Computed values

HfZrRuZn in I4/mmm, on the lattice of HfNbRuZn
functional: DFT-PBEsol
remark: without LO-TO splitting
highest zone-center phonon frequency: 250 cm⁻¹

AuGaS2 in Cc
functional: DFT (LDA)
lowest optical phonon at the zone centre (negative if imaginary): 54.18 cm⁻¹

Zr2Cu2Ag2InAl in P-4m2, #115
functional: DFT-HSE06
remark: doubtful: it includes the strain energy of another functional's geometry
formation energy: -0.22 eV per atom

YMgLa2 in Fm-3m, #225
functional: DFT-PBEsol
density of states within about 0.2 eV of the Fermi level: 1.321 states/eV per atom
mean Fermi velocity: 2.991 10⁵ m/s
elastic constant C11: 35.35 GPa
elastic constant C12: 36.35 GPa
elastic constant C44: 35.57 GPa
Drude plasma energy (mean over directions): 3.524 eV

K3NaN4I2 in Cm, #8
functional: DFT-r2SCAN
formation energy: -0.74 eV per atom

rhombohedral Bi2Te3 in R-3m, -1.2% uniaxial strain along [1-100]
functional: HLE16
calculated band gap: 0.96 eV
measured: unstrained Bi2Te3 (rhombohedral tetradymite, R-3m): band gap = 0.13 eV (earlier experiments)

CaZnGeS4 in I-4
functional: DFT-PBEsol
elastic Debye temperature: 297.7 K

Sn2MoS2Se4 in P-3m1
functional: DFT (LDA)
density of states within about 0.2 eV of the Fermi level: 0.557 states/eV per atom
spin polarisation near the Fermi level: -7.06 %
largest spin moment on one atom: 0.288 μB

MgAl2Se4 in P-42m, #111
functional: DFT-PBEsol
long-wavelength refractive index (mean over directions): 2.390
birefringence (extraordinary less ordinary index): -0.084

ordered In0.5Al0.5P in P-4m2, #115, +2% (001) biaxial strain
functional: PET-OMat-S+D3(BJ) (machine-learned potential)
volume: 23.1 Å³ per atom

Hf4Nb4ZnIn in Cmmm, #65
functional: BEEF-vdW
density of states within about 0.4 eV of the Fermi level: 0.949 states/eV per atom
energy of mixing from Hf2Nb2In and Hf2Nb2Zn in the I4/mmm structure: 8.637 meV/atom

FrBe2BO3F2 in R32, +1% biaxial strain in the (0001) plane
functional: DFT-PBEsol
energy relative to the unstrained cell: 1.862 meV/atom
mean in-plane stress, positive in tension: 2.108 GPa